monoclinic Li2InBiTe4 (P2/m, #10) was studied in DFT-r2SCAN, where its cell volume per atom equals 28.7 A^3/atom.

rhombohedral Be2Cd2HgTe5 (R3m, #160) was studied in PET-OMat-S+D3(BJ) (machine-learned potential), where its cell volume per atom equals 29.3 A^3/atom.

Within r2SCAN+rVV10+SOC, La3P2S (P-3m1) is found to have a cell volume per atom of 26.9 A^3/atom.

Within PET-MAD-S 1.6+D3(BJ) (machine-learned potential), monoclinic ordered Cd0.5Hg0.5Se (Cm, #8) (ε_biax = +1.5% in the (001) plane) is found to have a cell volume per atom of 29.1 A^3/atom.

orthorhombic CuGaSeS (I212121, #24) was studied in DFT-PBEsol, where its cell volume per atom equals 19.8 A^3/atom.

Within DFT-r2SCAN, cubic NbPdCu4 (F-43m, #216) is found to have a cell volume per atom of 12.9 A^3/atom.

BiInSb2Te6 (Cm) was studied in rVV10, where its cell volume per atom equals 34.3 A^3/atom.

Within DFT-PBEsol, tetragonal HfRu2B2 (I4/mmm, #139) (under 4 GPa) is found to have a cell volume per atom of 11.7 A^3/atom.

Within PET-OMat-S (machine-learned potential), cubic Ti3Sn (Pm-3m, #221) (ε_biax = +1.6% in the (001) plane) is found to have a cell volume per atom of 18.1 A^3/atom.

orthorhombic ordered Ga0.25Al0.75P0.5As0.5 (Pmm2, #25) was studied in DFT-PBEsol, where its cell volume per atom equals 21.6 A^3/atom.

Within mBEEF, tetragonal BaScSi (P4/nmm, #129) is found to have a cell volume per atom of 29.4 A^3/atom.

tetragonal Hf6Ga2C (P4/mmm, #123) was studied in r2SCAN-L, where its cell volume per atom equals 18.6 A^3/atom.

Zn2GaBiO6 (R3) was studied in DFT-HSE06, where its cell volume per atom equals 11.0 A^3/atom.

Within DFT-r2SCAN, Mg2Zn2S3Te (R3m) is found to have a cell volume per atom of 23.4 A^3/atom.

Within MACE-MPA-0 (machine-learned potential), rhombohedral RbK2LaI6 (R3, #146) is found to have a cell volume per atom of 53.1 A^3/atom.

Cu3AsTe2Se2 (C2) was studied in DFT-HSE06, where its cell volume per atom equals 24.1 A^3/atom.

Sr4SnTe5 (I4/mmm) was studied in DFT-PBEsol, where its cell volume per atom equals 35.2 A^3/atom.

tetragonal Ga2AlBSb4 (P-42m, #111) was studied in DFT-r2SCAN, where its cell volume per atom equals 26.1 A^3/atom.

TaBS (R-3m) was studied in BEEF-vdW, where its cell volume per atom equals 14.7 A^3/atom.

Within r2SCAN-L, cubic PdGeTe (F-43m, #216) is found to have a cell volume per atom of 22.5 A^3/atom.

NiAu2Zn (Fm-3m) was studied in DFT-HSE06, where its cell volume per atom equals 14.8 A^3/atom.

tetragonal ordered K0.5Na0.5InSi (P4mm, #99) was studied in DFT-PBEsol, where its cell volume per atom equals 26.1 A^3/atom.

orthorhombic CaPd2AsP3 (Imm2, #44) (ε_biax = -1.2% in the (001) plane) was studied in PET-OMat-S (machine-learned potential), where its cell volume per atom equals 20.0 A^3/atom.

tetragonal ordered Sn0.125Ge0.875 (I-42m, #121) was studied in GFN1-xTB (tight binding), where its cell volume per atom equals 19.3 A^3/atom.

orthorhombic Ta2HfSi6 (C222, #21) was studied in PET-OMat-S (machine-learned potential), where its cell volume per atom equals 15.2 A^3/atom.

Within vdW-DF2, CSe2 (Pa-3) is found to have a cell volume per atom of 33.2 A^3/atom.

trigonal GeBi4Te7 (P-3m1, #164) was studied in rVV10, where its cell volume per atom equals 34.8 A^3/atom.

Within DFT-PBEsol, NiPd3In8 (Pm-3m) is found to have a cell volume per atom of 20.8 A^3/atom.

Within HISS, Co3RhFe2Ga2 (Fmmm) is found to have a cell volume per atom of 12.7 A^3/atom.

Within PET-OMAD-S (machine-learned potential), cubic Pt3Al (ε_biax = -3.6% in the (001) plane) is found to have a cell volume per atom of 14.0 A^3/atom.

Within GFN1-xTB (tight binding), β-Cu2HgI4 (I-42m, #121) (uniaxially strained by -1.5% along [001]) is found to have a cell volume per atom of 33.3 A^3/atom. Experimentally, unstrained Cu2HgI4 (I-42m) has a volume of 32.45 Å³/atom (diffraction).

orthorhombic Mg2LaZn2 (Fmmm, #69) was studied in PET-OMat-S (machine-learned potential), where its cell volume per atom equals 23.2 A^3/atom.